compound & space group & case & lab value & theory & result \\
\hline
NaCl-type lanthanum phosphide & - & uniaxial [001] strain of +1.5%, laterally clamped & - & PBE+D3 & density of states within about 0.2 eV of the Fermi level 0.088 states/eV per atom; energy relative to the unstrained cell 2.863 meV/atom; uniaxial stress, positive in tension 2.337 GPa \\
B1 scandium antimonide & - & - & - & WC & density of states within about 0.2 eV of the Fermi level 0.182 states/eV per atom; mean Fermi velocity 6.971 10⁵ m/s; Drude plasma energy (mean over directions) 3.033 eV; resistivity times mean free path, ρλ (mean over directions) 37.64 10⁻¹⁶ Ω m² \\
cubic AuGa$_2$ & Fm-3m & in the PtGa$_2$ lattice & - & DFT-PBE & density of states within about 0.2 eV of the Fermi level 0.269 states/eV per atom; mean Fermi velocity 11.69 10⁵ m/s \\
orthorhombic Ta$_2$CoNi & Pmmm & - & - & DFT-PBE & density of states within about 0.2 eV of the Fermi level 0.986 states/eV per atom; mean Fermi velocity 3.977 10⁵ m/s \\
zeta′-Au$_5$Sn & - & - & - & DFT-r2SCAN & density of states within about 0.2 eV of the Fermi level 0.243 states/eV per atom; Drude plasma energy (mean over directions) 6.586 eV; Drude plasma energy (in the basal plane) 6.895 eV; Drude plasma energy (along c) 5.920 eV; resistivity times mean free path, ρλ (mean over directions) 12.39 10⁻¹⁶ Ω m²; resistivity times mean free path, ρλ (in the basal plane) 11.21 10⁻¹⁶ Ω m² \\
face-centered cubic lithium & - & - & Li (Im-3m): plasma energy = 6.4 eV (Drude fit to optical data) & DFT-r2SCAN & density of states within about 0.2 eV of the Fermi level 0.458 states/eV per atom; mean Fermi velocity 8.778 10⁵ m/s; Drude plasma energy (mean over directions) 6.902 eV; resistivity times mean free path, ρλ (mean over directions) 9.603 10⁻¹⁶ Ω m² \\
NaCl-type lanthanum monotelluride & - & - & - & DFT (LDA) & density of states within about 0.2 eV of the Fermi level 0.675 states/eV per atom; mean Fermi velocity 6.521 10⁵ m/s \\
HfZr2N3 & I4/mmm & - & - & DFT-PBE & density of states within about 0.2 eV of the Fermi level 0.308 states/eV per atom \\
orthorhombic WTaC$_2$ & Pmm2 & - & - & DFT-r2SCAN & density of states within about 0.2 eV of the Fermi level 0.596 states/eV per atom; mean Fermi velocity 3.720 10⁵ m/s; Drude plasma energy (mean over directions) 5.061 eV; resistivity times mean free path, ρλ (mean over directions) 8.540 10⁻¹⁶ Ω m² \\
orthorhombic barium monosilicide & Cmcm & - & - & DFT-r2SCAN & density of states within about 0.2 eV of the Fermi level 0.230 states/eV per atom; mean Fermi velocity 3.110 10⁵ m/s; Drude plasma energy (mean over directions) 1.619 eV; resistivity times mean free path, ρλ (mean over directions) 80.84 10⁻¹⁶ Ω m² \\
L12 TaCo3 & Pm-3m & - & - & DFT-PBE & density of states within about 0.2 eV of the Fermi level 0.909 states/eV per atom; mean Fermi velocity 2.686 10⁵ m/s \\
α-tantalum & - & - & plasma energy = 6.2 eV & DFT-r2SCAN & density of states within about 0.2 eV of the Fermi level 1.252 states/eV per atom; mean Fermi velocity 6.194 10⁵ m/s; Drude plasma energy (mean over directions) 8.871 eV; resistivity times mean free path, ρλ (mean over directions) 4.322 10⁻¹⁶ Ω m² \\